[DFT-r2SCAN] ordered In0.5Al0.5N (space group #156): calculated energy band gap = 0.6 eV [measured: In0.5Al0.5N (alloy, wurtzite, P63mc): optical gap = 2.56 eV (film, sputtered on sapphire, degenerate n-type 10^20-10^21 cm-3, Burstein-Moss shifted)]
[DFT-PBE] SnAu (space group #186), in the unit cell of SnGe: calculated energy band gap = 0.0 eV [measured: unstrained SnAu (B8_1, P63/mmc): band gap = 0 eV (a metal, no gap)]
[PBE0@PBE] InGa2N3 (space group #8), (100) plane strained biaxially by +2%: calculated energy band gap = 1.9 eV
[HSE06@PBE] Ga2AlBP4 (space group #6): calculated energy band gap = 1.5 eV
[DFT-r2SCAN] PbSnSeTe (space group P3m1), on the lattice of PbHgSeTe: calculated energy band gap = 0.0 eV
[DFT-PBEsol] MgZnAsF (space group #156): calculated energy band gap = 0.5 eV
[DFT-PBEsol] Zn2Ge2AsP3 (space group #5), at a pressure of 3 GPa: calculated energy band gap = 1.0 eV
[PBE0@PBE] alpha-Si3N4, (0001) plane strained biaxially by +2.4%: calculated energy band gap = 6.4 eV [measured: unstrained Si3N4 (P31c): optical gap = 5.6 eV (powder, diffuse reflectance edge)]
[HSE03] 15R-SiC: calculated energy band gap = 2.7 eV [measured: band gap = 3.0 eV (15R, indirect)]
[DFT (LDA)] GaSc5N6 (space group #187), +1.5% uniaxial strain parallel to [0001]: calculated energy band gap = 0.9 eV
[DFT-PBEsol] Ag3CuCo2Sn2 (space group #38), uniaxial ε_[100] = +3%, ε_⊥ = 0: calculated energy band gap = 0.0 eV
[HSEsol] PbZnSSe (space group P3m1): calculated energy band gap = 1.3 eV